Simulation summary

| formula | space group | case | theory | calculated band gap E$_g$ [eV] | measured |
|---|---|---|---|---|---|
| In2 Se4 Zn1 | I$\bar{4}$, #82 | - | HSE06 | 1.94 | band gap = 1.82 eV (defect chalcopyrite, 298 K) |
| Al2 O6 Sr3 | C2/c, #15 | - | HSE06 | 4.56 | Al2 O6 Sr3 (Pa-3): band gap = 6.3 eV |
| spinel CdCr2S4 | Fd-3m | - | HSE06 | 1.98 | optical gap = 1.57 eV (spinel, optical measurements) |
| Cu2 Rb1 S3 | Cmcm, #63 | - | HSE06 | 0.00 | - |
| Cs3Sb2I9 | P63/mmc | - | HSE06 | 2.29 | Cs3Sb2I9 (layered perovskite, P-3m1): band gap = 2.05 eV |
| Cl3 Cr3 I4 Se1 | P3m1, #156 | - | HSE06 | 1.68 | - |
| Ca2 Pb1 Sn1 Te4 | R$\bar{3}$m, #166 | - | HSE06 | 1.74 | - |
| Ba2InNbO6 | Fm-3m | - | DD-r2SCANH with spin-orbit coupling | 5.95 | - |
| Al2 S2 Te1 | Cc, #9 | - | DD-r2SCANH with spin-orbit coupling | 2.80 | - |
| Ca2 Mo1 O5 | P1, #1 | - | G0W0 with spin-orbit coupling | 4.65 | - |
| ordered PbSe$_{0.5}$S$_{0.5}$ | R$\bar{3}$m, #166 | - | r2SCAN+rVV10 | 0.57 | PbSe0.5S0.5 (alloy, Fm-3m): band gap = 0.33 eV (300 K) |
| Hg3Te2Cl2 | I213 | start: r²SCAN | GW (G₀W₀@r2SCAN) | 3.13 | band gap = 3.0 eV |
| Bi3 Li3 Mg5 Pb1 | R3m, #160 | - | r2SCAN | 0.64 | - |
| SbTeSe3 | P21/m | - | HSE06 | 0.00 | - |
| Al1 Cu1 S1 Te1 | Cc, #9 | - | HSE06 | 2.49 | - |
| Ga2 Ge1 Te1 | I$\bar{4}$2d, #122 | - | G0W0 with spin-orbit coupling | 1.01 | - |